Computed values

Ta5Mo4B2 [Cmmm], spin-orbit: if heavy by the Boltzmann equation for a metal (r2SCAN, scaled by Ziman's formula, with PBEsol's spin-orbit correction) -> phonon-limited resistivity at 77 K by Ziman's formula in r2SCAN, with any correction for spin-orbit coupling 1.18 μΩ cm
γ-WO<sub>3</sub> by r2SCAN meta-GGA -> volume 13.4 Å³/atom; vs experiment: volume = 13.24 Å³/atom (diffraction)
CdBe5Se6 [Cm], (22-1) surface by r2SCAN meta-GGA (remark: may be polar) -> surface energy 0.63 J/m2
anatase TiO2 [I41/amd] by r2SCANh -> calculated band gap 3.40 eV; vs experiment: band gap = 3.3 eV (anatase)